monoclinic AlNbO$_4$ [P2$_1$/c, monoclinic], at 6 gigapascals | MACE-MPA-0 (machine-learned potential) | volume per atom 9.4 Å^3/atom
orthorhombic RuTa$_3$O$_8$ [Cmmm, orthorhombic] | PET-OMat-S (machine-learned potential) | volume per atom 11.8 Å^3/atom
monoclinic Mg$_2$ZnO$_3$ [C2/m, monoclinic] | rigid-ion Morse (force field) | volume per atom 9.4 Å^3/atom
rocksalt TaC [Fm-3m, cubic], -1% [111] uniaxial strain | DFT-PBE | volume per atom 11.2 Å^3/atom; vs experimental value: unstrained TaC (Fm-3m): volume 11.04 Å³/atom (diffraction)
orthorhombic Na$_2$CrOF$_4$ [Cmcm, orthorhombic] | PBE+U | volume per atom 14.8 Å^3/atom
V$_5$B$_2$Si T2 phase, (100) in-plane biaxial strain of -1.6% | DFT-PBEsol | volume per atom 10.6 Å^3/atom; vs experimental value: unstrained V5B2Si (I4/mcm): volume 11.38 Å³/atom (diffraction)
orthorhombic ZnGeCSe [I2$_1$2$_1$2$_1$, orthorhombic] | DFT-PBEsol | volume per atom 16.6 Å^3/atom
tetragonal HfZrO$_4$ [P-4m2, tetragonal], (001) in-plane biaxial strain of +2.4% | MACE-MPA-0+D3(BJ) (machine-learned potential) | volume per atom 11.8 Å^3/atom
3C-SiC | rVV10 | volume per atom 10.6 Å^3/atom; vs experimental value: volume 10.35 Å³/atom (diffraction)
orthorhombic MnFeNi$_2$ [Pmm2, orthorhombic], -3.6% [100] uniaxial strain | MEAM (force field) | volume per atom 11.4 Å^3/atom
high-temperature V$_3$O$_5$ [C2/c, monoclinic], (001) in-plane biaxial strain of -2% | CHGNet 0.3.0 (machine-learned potential) | volume per atom 10.7 Å^3/atom; vs experimental value: unstrained V3O5 (C2/c): volume 10.17 Å³/atom (diffraction)
monoclinic HfSi$_5$Ge$_6$ [C2, monoclinic] | DFT-PBE | volume per atom 23.4 Å^3/atom
KCuVN2 [P-4m2] | SevenNet-0 (machine-learned potential) | volume per atom 15.2 Å^3/atom
hexagonal TaN [P6$_3$mc, hexagonal] | PET-MAD-S 1.6 (machine-learned potential) | volume per atom 12.9 Å^3/atom; vs experimental value: TaN (P6/mmm): volume 11.28 Å³/atom (diffraction)
orthorhombic YSc$_2$InN$_4$ [Pmm2, orthorhombic], (001) in-plane biaxial strain of -2% | DFT-PBEsol | volume per atom 12.0 Å^3/atom
Nd3Co4Ga4 [I-43m] | DFT-PBE | volume per atom 18.5 Å^3/atom